Formula  Space group  Case  Method  Remark  Result  experimental value
ordered Hf0.75Zr0.25Se1.5Te0.5  P2/m  -  LDA  -  electronic density of states near the Fermi level (within about 0.4 eV) 0.196 states/eV per atom  -
Ti2VB2  P4/mbm  -  PET-MAD-S 1.6 (machine-learned potential)  -  elastic constant C44 134.1 GPa; ν_VRH 0.233; longitudinal wave speed cL in a polycrystal 8.064 km s⁻¹; speed of sound (shear waves, polycrystal) 4.756 km s⁻¹; Debye temperature (elastic) 701.1 K  -
Li2LaBiS4  P2/m  -  rSCAN  doubtful: it includes the strain energy of another functional's geometry  formation enthalpy -1.48 eV per atom  -
Nb  Fddd  -  SevenNet-0 (machine-learned potential)  -  mean atomic volume 18.5 A^3/atom  Nb (Im-3m): volume 18.56 Å³/atom (diffraction)
MnRh2Ga  Fm-3m  -1.5% uniaxial strain along [001]  r2SCAN  -  lowest Γ-point phonon frequency excluding acoustic modes (imaginary reported as negative) 187.3 cm^-1  -
BaCaGa  I4mm  -  PBEsol  -  elastic constant C13 15.06 GPa; elastic constant C33 27.95 GPa; elastic constant C44 13.89 GPa; free-carrier plasma energy averaged over all directions 3.479 eV; ab-plane unscreened plasma frequency 3.811 eV; ħω_p,c 2.693 eV  -
Hf3N4  R-3m  -  PET-OMAD-S (machine-learned potential)  without LO-TO splitting  highest-frequency Γ mode without LO–TO splitting 729 cm^-1  -
BiSbS2Br2  P-1  -  LDA  -  bulk modulus B0 32 GPa  -
MgZn2Se3  Cmc2_1  -  PBEsol  -  lowest Γ-point phonon frequency excluding acoustic modes (imaginary reported as negative) 50.91 cm^-1; one-third of the trace of the high-frequency dielectric tensor 6.268; mean long-wavelength refractive index 2.504  -
In2BiSe  R-3m  -  r2SCAN  -  lowest Γ-point phonon frequency excluding acoustic modes (imaginary reported as negative) 67.69 cm^-1  -
BaTiN2  P4/nmm  -  PBEsol+SOC  doubtful  effective mass of electrons 0.22 m_0  -
BaCuGa  P-6m2  on the lattice of BaPdGa  HISS  without LO-TO splitting  highest-frequency Γ mode without LO–TO splitting 151 cm^-1  -
Nb2Co2GaSb  I-42d  -  PET-OMat-S (machine-learned potential)  -  bulk modulus B0 163 GPa  -
CsKAg2ZrS4  P2  -1.2% biaxial strain in the (010) plane  PET-OMat-S (machine-learned potential)  -  strain energy Es 1.292 meV per atom; average in-plane normal stress (+ tensile, − compressive) -0.610 GPa  -
CaRe2O8  P-3m1  -  LDA+U  doubtful: it relaxed to a cell whose proportions differ from the given one's by over 8%  mean atomic volume 14.2 A^3/atom  -
CrB4  Immm  +1.6% biaxial strain in the (001) plane, other dimensions held  r²SCAN+rVV10  -  electronic density of states near the Fermi level (within about 0.2 eV) 0.121 states/eV per atom; strain energy Es 7.650 meV per atom; average in-plane normal stress (+ tensile, − compressive) 10.05 GPa  -
Cs2LiInF6  P-3m1  -  r2SCAN  -  total (electronic + ionic) dielectric constant 8.3  -
LaY2Sn  P4mm  -  MS-PBEl  -  electronic density of states near the Fermi level (within about 0.2 eV) 0.954 states/eV per atom; Fermi-surface average of vF 2.944 10⁵ m/s  -
TiSi3C4  P3m1  +2.4% uniaxial strain along [0001]  PBEsol  without LO-TO splitting  highest-frequency Γ mode without LO–TO splitting 821 cm^-1  -
Ag3CuAu2Sn2  Amm2  on the lattice of Ag3CuNi2Sn2  r2SCAN  -  electronic density of states near the Fermi level (within about 0.2 eV) 0.235 states/eV per atom  -
ZrVAg  P4/nmm  -  r²SCAN-L  -  formation enthalpy 0.01 eV per atom  -
Cd3Ga3Te2SeI3  P31m  -  MS-PBEl  -  direction-averaged hole mass mh (harmonic mean) 0.397 m_0  -
ordered Al0.5Ga0.5AsO4  I-4m2  -  r2SCAN  -  one-third of the trace of the high-frequency dielectric tensor 3.705; mean long-wavelength refractive index 1.925  -
ordered In0.5Ga0.5P0.5Sb0.5  R3m  -  r²SCAN+D3(BJ)  -  mean atomic volume 27.0 A^3/atom  -